Computed values

* α-calcium fluoride: r2SCAN+rVV10 heat of formation -4.29 eV atom⁻¹ [experimental value: formation enthalpy = -1219.6 kJ/mol]
* LaO4ScSr (Cmc21, orthorhombic), (131) face: r2SCAN surface energy 1.09 J/m2
* Mg2Zn3SeS4 (I-4m2): r2SCAN+rVV10 magnetic moment per atom 0.00 μB/atom
* wurtzite InN (P63mc), interstitial Cu: r2SCAN binding energy of a single interstitial Cu atom -2.53 eV, partial atomic volume of a single added Cu atom 12.6 Å^3, total magnetic moment of the cell with one extra Cu atom relative to the pristine cell 0.00 μB
* N4Sc4Ti (R-3m, rhombohedral): r2SCAN density ρ 4.23 g/cm³, formation energy ΔEcp relative to the most competing phases 81 meV per atom, cohesive energy of the solid 6.31 eV atom⁻¹, total density of states (TDOS) at EF 0.44 per eV per atom
* ErSnZr2 (Cmcm, orthorhombic), (010) face: RPA, on RPBE's structures E_ads^RPA(CO) -0.73 eV
* CdGeN2 (cadmium germanium nitride) (Pmc21, orthorhombic): r2SCAN heat of formation -0.05 eV atom⁻¹
* tetragonal spinel lithium zinc niobate (P4322, tetragonal): r2SCAN mean atomic volume 11.0 Å3/atom [experimental value: volume = 11.09 Å³/atom (diffraction)]
* Ca2IN (P63/mmc, hexagonal): HSE06 calculated lowest direct bandgap 3.43 eV, calculated band gap including spin-orbit coupling 3.21 eV, density ρ 4.04 g/cm³, formation energy ΔEcp relative to the most competing phases -62 meV per atom
* AlGeLa2 (Amm2, orthorhombic): r2SCAN mean atomic volume 28.2 Å3/atom
* KMgBO3 (P213): HSE06 mean atomic volume 13.3 Å3/atom [experimental value: volume = 13.30 Å³/atom (295 K, diffraction)]
* GeO4Sn (Cmmm, orthorhombic), neutral vacant oxygen site: r2SCAN M_tot(with vacancy) − M_tot(pristine) 0.00 μB
* ZrNiSi (Pnma): r2SCAN surface energy of the most stable facet and termination 2.08 J/m2, WF of the most easily formed facet in its most stable termination 3.41 eV
* Nd2InTe (Cmcm): r2SCAN formation energy of the most stable exchange antisite pair 0.78 eV
* rock salt nickel oxide: r2SCANh max. atomic moment 1.65 μB, net magnetization 0.00 T, lowest energy among non-FM spin configurations, referenced to FM -122 meV per magnetic atom [experimental value: ordered moment = 1.9 μB (for Ni)]
* MgCd24Be7Se32 (P-43m): r2SCAN+rVV10, from the elastic constants longitudinal sound velocity vl (polycrystalline average) 3.95 km/s, transverse elastic wave velocity vt of the polycrystalline material 1.89 km/s, ΘD (elastic) 214 K
* Al5Bi3O12 (Ia-3d, cubic), bismuth-site titanium: r2SCAN, against HSE06's band edges donor level below the CBM 2.19 eV, energy of the defect's acceptor level (E_VBM = 0) 3.30 eV, deepest defect level measured from the nearest band edge 2.17 eV
* Cd2KSb2 (I4/mmm, tetragonal), (103) face: r2SCAN+rVV10 surface energy 0.31 J/m2
* GdTaO4 (gadolinium tantalate) (I41/a, tetragonal): r2SCAN, with HSE06's ε∞ static dielectric constant ε0 17.9
* In2SbTe (I41/amd, tetragonal): r2SCAN+rVV10 (remark: 86% if the elements aren't told apart) proportion of the equilibrium particle surface occupied by the dominant facet type 60 %
* InLa2Te (R-3m, rhombohedral): r2SCAN+rVV10 density ρ 6.26 g/cm³, formation energy ΔEcp relative to the most competing phases 103 meV per atom, cohesive energy of the solid 4.56 eV atom⁻¹, total density of states (TDOS) at EF 0.52 per eV per atom
* Nd6Ge3S14 (P3), neutral S vacancy, S-rich: r2SCAN+rVV10 formation energy E_f 1.99 eV
* hawleyite (cadmium sulfide): evGW0 calculated band gap 2.47 eV [experimental value: band gap = 2.42 eV (sphalerite, 298 K)]
* Ba4Ir2O9 (P321, trigonal): r2SCAN (remark: the magnetic order is undecided) max. atomic moment 0.82 μB, net magnetization 0.00 T, lowest energy among non-FM spin configurations, referenced to FM -2 meV per magnetic atom